[r2SCAN+U] NiNb₂O₆ [Pbcn, orthorhombic]: energy of the cheapest swap of two unlike atoms = 1.57 eV
[r²SCAN] TaCo₂Al₅ [I4/mmm, tetragonal]: spin polarisation of the current, negative for the minority spin = 0.00 %, lowest plasma frequency of any direction = 1.74 eV, highest plasma frequency of any direction = 2.00 eV, resistivity times mean free path = 57.2 10⁻¹⁶ Ω m², resistivity times mean free path, along the best axis = 44.6 10⁻¹⁶ Ω m², resistivity times mean free path, along the worst axis = 66.7 10⁻¹⁶ Ω m²
[GGA-PBEsol] Sc6Bi5Te [C2/m]: shear modulus = 35 GPa, Young's modulus = 90 GPa
[r²SCAN] (001)-oriented NaMgBO₃ surface [C2/c, monoclinic]: surface energy = 1.16 J/m²
[r²SCAN] (100)-oriented rock-salt TiC surface [Fm-3m, cubic]: work function = 4.61 eV [measured: work function 4.1 eV (rocksalt, (100) face)]
[r²SCAN] Zr₇NbC₈ [Fm-3m, cubic]: volume = 12.8 Å³ per atom
[r²SCAN] VFeCo₄Ga₂ [P4/mmm, tetragonal], elements: metals: energy of the cheapest swap of two unlike atoms = 0.53 eV
[RPBE] (110)-oriented Sr₂RuNbO₆ surface [I4/m, tetragonal]: adsorption energy of H by RPBE = -0.364 eV
[r²SCAN] Ta₄N₅ [I4/m, tetragonal]: shear modulus = 183 GPa, Young's modulus = 460 GPa
[r²SCAN] In₂O₂(TeO₃) [P2₁/c, monoclinic], (100) face: ionization potential = 5.76 eV
[r2SCAN0] PbSc8Si7O28 [Cm], no spin: calculated band gap = 6.35 eV
[r²SCAN] MgZrN₂ [I4₁/amd, tetragonal]: shear modulus = 143 GPa, Young's modulus = 345 GPa